SevenNet-0 (machine-learned potential) predicts that V2CdBa3O9 (P-3m1, trigonal) has a bulk modulus of 114 GPa.
MACE-MPA-0 (machine-learned potential) gives BaMnPbSb (Imm2) a bulk modulus of 36 GPa.
EAM (force field) gives NiMoWTa (F-43m, cubic) a bulk modulus of 217 GPa.
DFT (LDA) predicts that ilmenite-type TiMgO3 has a bulk modulus of 188 GPa. In the lab, it shows a bulk modulus of 161 GPa (single crystal, high-pressure single-crystal X-ray diffraction).
DFT (PBEsol) predicts that BaHgF4 (R-3m) has a bulk modulus of 77 GPa.
PET-OMAD-S (machine-learned potential) predicts that KYAg10 (P6/mmm) has a bulk modulus of 79 GPa.
DFT (PBEsol) predicts that Pt2NCl (P-4m2) has a bulk modulus of 149 GPa.
MACE-MPA-0 (machine-learned potential) gives TaNbRu2 (P4/mmm) a bulk modulus of 202 GPa.
vdW-DF-cx predicts that Be2MgAs2 (P-3m1, trigonal) (remark: doubtful) has a bulk modulus of 120 GPa.
PET-MAD-S 1.6 (machine-learned potential) gives HgInS (P4/mmm, tetragonal) a bulk modulus of 33 GPa.
SevenNet-l3i5 (machine-learned potential) gives ZnTe a bulk modulus of 45 GPa. Measurements on ZnTe (F-43m) find a bulk modulus of 51 GPa (cubic ZnS type, mean cation polyhedral modulus, equals crystal's by symmetry).
vdW-DF-cx predicts that CdI2-type SnSe2 has a bulk modulus of 36 GPa.
DFT (LDA) gives AlYO3 (Imma, orthorhombic) a bulk modulus of 210 GPa. As measured, AlYO3 (Pnma) has a bulk modulus of 204 GPa (room-temperature measured value quoted from Poirier).
PET-OMAD-S (machine-learned potential) predicts that ZnHg5S5Se (P2, monoclinic) has a bulk modulus of 59 GPa.
PET-OMat-S (machine-learned potential) predicts that zinc-blende GaN (F-43m) has a bulk modulus of 166 GPa. Experimentally, GaN (wurtzite, P63mc) has a bulk modulus of 207 GPa (single crystal, X-ray diffraction).
MACE-MPA-0+D3(BJ) (machine-learned potential) predicts that ordered GaTe0.25Se0.5S0.25 (P3m1, trigonal) has a bulk modulus of 31 GPa.
DFT (PBE) predicts that InGaPSb (Pmm2) has a bulk modulus of 50 GPa.
PET-OMAD-S (machine-learned potential) predicts that InTi3N4 (Pm-3m, cubic) has a bulk modulus of 250 GPa.
PET-MAD-S 1.6 (machine-learned potential) predicts that In3NPAs (Imm2, orthorhombic) has a bulk modulus of 79 GPa.
PET-OMat-S (machine-learned potential) predicts that AlLa3B (Pm-3m, cubic) (using the La3AlC cell parameters) has a bulk modulus of 52 GPa.
MACE-MPA-0 (machine-learned potential) predicts that ordered Cd0.5Zn0.5SnO3 (R3, rhombohedral) has a bulk modulus of 129 GPa.
PET-OMat-S (machine-learned potential) gives NiMo (P4/mmm, tetragonal) a bulk modulus of 229 GPa.
DFT (PBEsol) gives ordered Hg0.5Zn0.5Te (P6_3mc, hexagonal) a bulk modulus of 45 GPa.
DFT (PBE) gives L12 PdCu3 (Pm-3m) a bulk modulus of 146 GPa.